{"compound": "Sr2ScNbO6", "space_group": "Amm2", "method": "DFT (PBEsol)", "calculated bandgap energy [eV]": 1.58}
{"compound": "bismuth sulfide", "system": "2D slab, lattice fixed to that of Bi2Se3", "method": "WC", "calculated bandgap energy [eV]": 0.73}
{"compound": "Sc2GeSnO7", "space_group": "Cm", "method": "HSEsol", "calculated bandgap energy [eV]": 5.26}
{"compound": "In2GaAl3P2N4", "space_group": "P1", "system": "biaxially strained by +3.6% in the (001) plane, cell otherwise fixed", "method": "HSE06@PBE", "calculated bandgap energy [eV]": 1.80}
{"compound": "InGa5N6", "space_group": "Cm", "system": "ε_biax = +3% in the (001) plane", "method": "HSE06@PBE", "calculated bandgap energy [eV]": 2.15}
{"compound": "Si3N4", "space_group": "P63/m", "system": "on the lattice of Ge3N4", "method": "DFT (r2SCAN)", "calculated bandgap energy [eV]": 3.19, "experimental value": "unstrained Si3N4 (c (cubic), Fd-3m): band gap = 4.8 eV"}
{"compound": "GaAlN2", "space_group": "P3m1", "system": "ε_biax = +0.8% in the (0001) plane", "method": "revPBE+D3(BJ)", "calculated bandgap energy [eV]": 2.82}
{"compound": "Al4TeSeS2", "space_group": "P3m1", "system": "+1.5% biaxial strain in the (0001) plane", "method": "hybrid DFT (HSE06)", "calculated bandgap energy [eV]": 1.30}
{"compound": "Sb2Te3", "space_group": "R-3m", "system": "-0.5% biaxial strain in the (0001) plane", "method": "DFT (LDA)", "calculated bandgap energy [eV]": 0.00, "experimental value": "unstrained Sb2Te3 (R-3m): band gap = 0.28 eV"}
{"compound": "TiO2", "system": "sheet", "method": "revPBE", "calculated bandgap energy [eV]": 2.88}
{"compound": "MgCoO2", "space_group": "Pmn21", "system": "ε_biax = -1% in the (010) plane", "method": "DFT (PBEsol)", "remark": "doubtful: the gap is so narrow that the bands may be crossed or inverted", "calculated bandgap energy [eV]": 0.04}
{"compound": "PbTi2SnO6", "space_group": "P4mm", "system": "ε_biax = +1.5% in the (110) plane", "method": "HSEsol", "calculated bandgap energy [eV]": 1.99}
{"compound": "beta-indium monoselenide", "space_group": "P63/mmc", "method": "DFT (LDA)", "calculated bandgap energy [eV]": 0.15, "experimental value": "band gap = 1.34 eV (as the energy of the lowest free exciton, at 17 K, by optical absorption, on a single crystal)"}
{"compound": "Cs3RbPt2Cl12", "space_group": "P-4m2", "system": "+4.5% shear strain between [001] and [100]", "method": "hybrid DFT (HSE06)", "calculated bandgap energy [eV]": 3.42}
{"compound": "WMoS4", "space_group": "P-3m1", "system": "ε_biax = +1.5% in the (0001) plane", "method": "DFT (PBE)", "calculated bandgap energy [eV]": 0.67, "experimental value": "unstrained WMoS4 (alloy, P63/mmc): band gap = 1.4 eV (photoluminescence at ambient conditions)"}
{"compound": "chalcopyrite magnesium silicon nitride", "method": "HSE06@PBE", "calculated bandgap energy [eV]": 4.76, "experimental value": "MgSiN2 (wurtzite-type superstructure, orthorhombic, Pna21): band gap = 5.6 eV (powder, X-ray absorption and emission spectroscopy)"}